Computed values

SevenNet-l3i5 (machine-learned potential) gives Cu3Hg2In3Te8 (P-4) a shear modulus (Hill average) of 15.97 GPa, a Young's modulus (Hill average) of 42.22 GPa, an elastic constant C11 of 51.72 GPa, an elastic constant C12 of 32.95 GPa, an elastic constant C13 of 33.35 GPa and an elastic constant C33 of 53.15 GPa.

RPA@r²SCAN gives NiIrMo2 (Pmmm) a formation energy of -0.14 eV per atom.

DFT (PBEsol) predicts that Al2AsSb (P3m1) (-3.6% biaxial strain in the (10-10) plane, other dimensions held) has an energy relative to the unstrained cell of 33.66 meV/atom and a mean in-plane stress, positive in tension of -6.104 GPa.

HSE06 hybrid DFT predicts that Hf2NiAl (Pmm2) has a bulk modulus of 121 GPa.

r2SCAN meta-GGA predicts that Ca4AsSeSCl (I-4m2) (+0.5% uniaxial strain along [100]) has an energy relative to the unstrained cell of 0.212 meV/atom and a uniaxial stress, positive in tension of 0.534 GPa.

r²SCAN+D3(BJ) gives TiSnS4 (P3m1) (-2% biaxial strain in the (0001) plane) a lattice constant a of 3.473 Å, a lattice constant c of 11.88 Å, a density of 3.944 g/cm³, a mean distance to the nearest neighbour of 2.476 Å, a shortest distance from S to its first shell of neighbours of 2.431 Å and a longest distance from S to its first shell of neighbours of 2.520 Å.

r2SCAN meta-GGA gives AgMo (P2_1/m) a formation energy of 0.43 eV per atom.

optB86b-vdW predicts that Ge2Si3C2 (R3m) (remark: doubtful: it includes the strain energy of another functional's geometry) has a formation energy of 0.41 eV per atom.

PBEsol on HSE06 bands with spin–orbit coupling predicts that AlInAg2O4 (P-3m1) has an electron mobility at 300 K (mean over directions) of 236.1 cm²/(V s), an electron mobility at 300 K (in the basal plane) of 195.7 cm²/(V s) and an electron mobility at 300 K (along c) of 316.9 cm²/(V s).

DFT (PBEsol) predicts that Bi2Os (Pnnm) has a bulk modulus of 113 GPa.

DFT (PBEsol) gives TaMgN2 (R-3m) a theoretical band gap of 0.00 eV.

r2SCAN meta-GGA gives In3Na3SeS5 (P31m) (remark: without LO-TO splitting) a highest zone-center phonon frequency of 283 cm⁻¹.

r2SCAN meta-GGA gives Be2KBO3F2 (R32) (remark: without LO-TO splitting) a highest zone-center phonon frequency of 1313 cm⁻¹.

r2SCAN meta-GGA predicts that LuTe (P-6m2) has a density of 9.051 g/cm³, a mean distance to the nearest neighbour of 3.054 Å, a lattice constant a of 4.017 Å, a lattice constant c of 3.973 Å and a mean distance from the Lu site to its 6 nearest neighbours of 3.054 Å.

AM05 predicts that Au5Pd (R32) (remark: doubtful: it includes the strain energy of another functional's geometry) has a formation energy of -0.03 eV per atom.

DFT (PBEsol) gives CuAuSr2 (R3m) (remark: without LO-TO splitting) a highest zone-center phonon frequency of 173 cm⁻¹.

optB88-vdW predicts that CaPb2SbBr2Cl (P4/mmm) has a density of states within about 0.2 eV of the Fermi level of 0.137 states/eV per atom.

DFT (PBEsol) gives SnGe9 (R3m) a lowest optical phonon at the zone centre (negative if imaginary) of 38.22 cm⁻¹.

HSE06 hybrid DFT predicts that CdGe4Te5 (I4/mmm) has a formation energy of -0.10 eV per atom.

GFN1-xTB (tight binding) gives Ga2In2As3Sb (P3m1) (-1% biaxial strain in the (0001) plane) an energy relative to the unstrained cell of 1.535 meV/atom and a mean in-plane stress, positive in tension of -0.955 GPa.

PET-OMat-S+D3(BJ) (machine-learned potential) gives GeTe2 (Fdd2) (-3% biaxial strain in the (001) plane) (remark: without LO-TO splitting) a highest zone-center phonon frequency of 253 cm⁻¹.

TM gives IrRu5CrTi (Amm2) (at 16 GPa) a density of states within about 0.2 eV of the Fermi level of 0.982 states/eV per atom.

PET-MAD-S 1.6 (machine-learned potential) gives Au3Ir (I4/mmm) a shear modulus (Hill average) of 38.61 GPa, a Young's modulus (Hill average) of 108.1 GPa, an elastic constant C11 of 214.9 GPa, an elastic constant C12 of 154.9 GPa, an elastic constant C13 of 165.9 GPa and an elastic constant C33 of 213.6 GPa.

HSE06 hybrid DFT gives RuAsSe (P21/c) a theoretical smallest direct gap of 1.686 eV.

r²SCAN+rVV10 predicts that NiMg2O3 (Immm) has a volume of 9.1 Å³ per atom.

PET-OMAD-S (machine-learned potential) gives YWO4 (Cmmm) (-2% biaxial strain in the (001) plane) (remark: without LO-TO splitting) a highest zone-center phonon frequency of 804 cm⁻¹.

Measurements on Zr3Ag (P4/mmm) find a volume of 20.78 Å³/atom (diffraction). PET-MAD-S 1.6 (machine-learned potential) predicts that Zr3Ag (I4/mmm) has a volume of 21.2 Å³ per atom.

DFT (PBEsol) gives NiZr2Ge (P2_1/m) a density of states within about 0.2 eV of the Fermi level of 0.962 states/eV per atom.

DFT-LDA predicts that PdMg5 (P4/mmm) has a density of states within about 0.2 eV of the Fermi level of 0.349 states/eV per atom.

HSE06 hybrid DFT gives Hf2YN3 (I4/mmm) a density of states within about 0.2 eV of the Fermi level of 0.190 states/eV per atom, a shear modulus (Hill average) of 177.4 GPa, a Young's modulus (Hill average) of 427.6 GPa, an elastic constant C11 of 457.6 GPa, an elastic constant C12 of 163.3 GPa and an elastic constant C13 of 98.84 GPa.

DFT (PBEsol) gives WVGe2Si2 (P4mm) a formation energy of -0.31 eV per atom.

DFT-LDA gives Mg4NiRh (Cmmm) (-3% biaxial strain in the (010) plane) a volume of 15.5 Å³ per atom.